When NaSiO in P3̄m1 is calculated with rev-vdW-DF2, the formation energy is -1.5 eV per atom.

When OsSb2 (Pnnm) is measured, the formation enthalpy is -0.0767 eV/atom (powder, high-temperature direct synthesis calorimetry). When OsSb2 in I4/mcm is calculated with r2SCAN meta-GGA, the formation energy is 0.3 eV per atom.

When SnTe (Fm-3m) is measured, the formation enthalpy is -15.04 kcal/mol. When SnTe in R3m is calculated with r²SCAN+rVV10, the formation energy is -0.3 eV per atom.

We ran rev-vdW-DF2 on PbBi2PdSe4 in R-3m and found that its formation energy is -0.3 eV per atom.

Experimentally, N2O5 (solid, P63/mmc) has a formation enthalpy of -43.1 kJ/mol (298 K). We ran r²SCAN+rVV10 on N2O5 in C2/c and found that its formation energy is -0.2 eV per atom.

We ran DFT (PBEsol) on CsAu3 in R-3m and found that its formation energy is -0.2 eV per atom.

When SrCaP₂O₇ in C2 is calculated with r2SCAN meta-GGA, the formation energy is -3.0 eV per atom.

We ran r²SCAN+rVV10 on TaCo₂Si₂ in I4/mmm and found that its formation energy is -0.4 eV per atom.

When Sc₂Al₃C₃N in P6₃/mmc is calculated with r2SCAN meta-GGA, the formation energy is -0.9 eV per atom.

We ran r2SCAN meta-GGA on Zr₂Ta₃Al in R3̄c and found that its formation energy is -0.1 eV per atom.

We ran DFT (PBE) on Li3AuN4 in P4/mmm and found that its formation energy is -0.2 eV per atom.

When CaLuNi₂As₂ in P6₃/mmc is calculated with r2SCAN meta-GGA, the formation energy is -1.0 eV per atom.